Calculated properties

Crystal, System, Functional, Volume [A^3/atom], measured
4H-Ag, under biaxial strain of -2% in the (0001) plane, DFT (PBEsol), 16, unstrained Ag (P63/mmc): volume = 18.04 Å³/atom (diffraction)